Calculations on orthorhombic Ba1 Cd1 Mg1 Te3 [Cmcm] with GGA-PBEsol (remark: without LO-TO splitting) yield an ω<sub>max</sub>(Γ) of 272 cm⁻¹.

Calculations on triclinic Cd1 F10 Hg1 In2 [P-1] (on the lattice of ZnHgIn2F10) with r²SCAN (remark: without LO-TO splitting) yield an ω<sub>max</sub>(Γ) of 573 cm⁻¹.

With GGA-PBEsol, we obtain for HfNbN [Pmn21] (remark: without LO-TO splitting) an ω<sub>max</sub>(Γ) of 578 cm⁻¹.

Calculations on L10 VRh with GGA-PBEsol (remark: without LO-TO splitting) yield an ω<sub>max</sub>(Γ) of 256 cm⁻¹.

When unstrained ZrSe3 (P21/m) is measured, the highest zone-centre phonon is 302 cm⁻¹ (298 K, Ag mode, Raman). Calculations on ZrSe3 [P21/m] (+2% uniaxial strain along [010]) with HSE06+D3(BJ) (remark: without LO-TO splitting) yield an ω<sub>max</sub>(Γ) of 310 cm⁻¹.

With HSE, we obtain for tetragonal La1 Sb1 Zn2 [P4/mmm] (remark: without LO-TO splitting) an ω<sub>max</sub>(Γ) of 166 cm⁻¹.

Calculations on tetragonal Ag1 As1 Ga2 S2 [I-4m2] (at 1 GPa) with r²SCAN (remark: without LO-TO splitting) yield an ω<sub>max</sub>(Γ) of 349 cm⁻¹.

With HSE, we obtain for tetragonal Pd3 Zr1 [I4/mmm] (remark: without LO-TO splitting) an ω<sub>max</sub>(Γ) of 183 cm⁻¹.

Calculations on hexagonal As1 Cd1 Na1 [P-6m2] with GGA-PBEsol (remark: without LO-TO splitting) yield an ω<sub>max</sub>(Γ) of 212 cm⁻¹.

Calculations on tetragonal Co1 Mo1 [P4/mmm] with PET-OMat-S (machine-learned potential) (remark: without LO-TO splitting) yield an ω<sub>max</sub>(Γ) of 228 cm⁻¹.

Calculations on monoclinic Na1 Rb1 S2 Zn1 [C2/c] with BEEF-vdW (remark: without LO-TO splitting) yield an ω<sub>max</sub>(Γ) of 306 cm⁻¹.

With SevenNet-0 (machine-learned potential), we obtain for rhombohedral Se5 Sn7 Te2 [R-3m] (+4.5% shear strain between [11-20] and [0001]) (remark: without LO-TO splitting) an ω<sub>max</sub>(Γ) of 158 cm⁻¹.

Calculations on tetragonal Ba4 Hf3 O12 Pb1 [P4/mmm] with MACE-MPA-0 (machine-learned potential) (remark: without LO-TO splitting) yield an ω<sub>max</sub>(Γ) of 725 cm⁻¹.

In experiments on unstrained ScVO4 (I41/a), the highest zone-centre phonon is 826.1 cm⁻¹ (powder, Raman). With r²SCAN, we obtain for scheelite-type ScVO4 [I41/a] (-1% biaxial strain in the (110) plane) (remark: without LO-TO splitting) an ω<sub>max</sub>(Γ) of 848 cm⁻¹.

With N12, we obtain for tetragonal Ag1 Mg4 Pd1 [P4/mmm] (remark: without LO-TO splitting) an ω<sub>max</sub>(Γ) of 285 cm⁻¹.

Calculations on monoclinic Cu2 Ta1 W1 [Pm] with PET-OMat-S (machine-learned potential) (remark: without LO-TO splitting) yield an ω<sub>max</sub>(Γ) of 260 cm⁻¹.

With rVV10, we obtain for rhombohedral F [R-3m] (at 6 GPa) (remark: without LO-TO splitting) an ω<sub>max</sub>(Γ) of 889 cm⁻¹.

Calculations on ScCo2Sn [Fm-3m] (-1.5% biaxial strain in the (001) plane) with r²SCAN (remark: without LO-TO splitting) yield an ω<sub>max</sub>(Γ) of 278 cm⁻¹.

Calculations on rhombohedral B2 N1 P1 [R3m] (+4.5% biaxial strain in the (10-10) plane) with GGA-PBEsol (remark: without LO-TO splitting) yield an ω<sub>max</sub>(Γ) of 874 cm⁻¹.

Calculations on K6O2S [P-31m] with HSE (remark: without LO-TO splitting) yield an ω<sub>max</sub>(Γ) of 298 cm⁻¹.

With r²SCAN, we obtain for hexagonal Hf1 Zr2 [P6/mmm] (remark: without LO-TO splitting) an ω<sub>max</sub>(Γ) of 160 cm⁻¹.

With SevenNet-l3i5 (machine-learned potential), we obtain for rhombohedral F6 Ge1 Ir1 [R-3] (remark: without LO-TO splitting) an ω<sub>max</sub>(Γ) of 516 cm⁻¹.

Experiment gives unstrained Cu1 O1 (monoclinic (tenorite), C2/c) a highest zone-centre phonon of 625 cm⁻¹ (powder, 300 K, Raman spectroscopy). With WC, we obtain for tetragonal Cu1 O1 [P4<sub>2</sub>/mmc] (-2.4% uniaxial strain along [100], other dimensions held) (remark: without LO-TO splitting) an ω<sub>max</sub>(Γ) of 560 cm⁻¹.

Calculations on tetragonal O8 Sc1 Ta1 Ti2 [I-4m2] with PET-OMat-S+D3(BJ) (machine-learned potential) (remark: without LO-TO splitting) yield an ω<sub>max</sub>(Γ) of 929 cm⁻¹.

Calculations on cubic Ca3 O5 Si1 [P-43m] with GGA-PBEsol (remark: without LO-TO splitting) yield an ω<sub>max</sub>(Γ) of 910 cm⁻¹.

Calculations on orthorhombic Ir1 Pt1 Rh1 Ti1 [Pmmm] (+3% uniaxial strain along [100], other dimensions held) with HSE (remark: without LO-TO splitting) yield an ω<sub>max</sub>(Γ) of 223 cm⁻¹.

With PET-OMAD-S (machine-learned potential), we obtain for orthorhombic Al1 In1 P2 [Pmm2] (remark: without LO-TO splitting) an ω<sub>max</sub>(Γ) of 442 cm⁻¹.

Calculations on Ti2CuPd5 [I4/mmm] (-2.4% biaxial strain in the (001) plane) with GGA-PBEsol (remark: without LO-TO splitting) yield an ω<sub>max</sub>(Γ) of 263 cm⁻¹.

As measured, SiO2 (P42/mnm) has a highest zone-centre phonon of 966.2 cm⁻¹ (Raman). Calculations on rutile-type SiO<sub>2</sub> with r²SCAN (remark: without LO-TO splitting) yield an ω<sub>max</sub>(Γ) of 958 cm⁻¹.

Calculations on cubic As3 B1 N4 [P-43m] with SOGGA (remark: without LO-TO splitting) yield an ω<sub>max</sub>(Γ) of 780 cm⁻¹.

Calculations on tetragonal B1 Ni2 [I4/mcm] (at 8 GPa) with SOGGA (remark: without LO-TO splitting) yield an ω<sub>max</sub>(Γ) of 544 cm⁻¹.

Calculations on Mg2Rh6C [Fm-3m] with PET-MAD-S 1.6 (machine-learned potential) (remark: without LO-TO splitting) yield an ω<sub>max</sub>(Γ) of 601 cm⁻¹.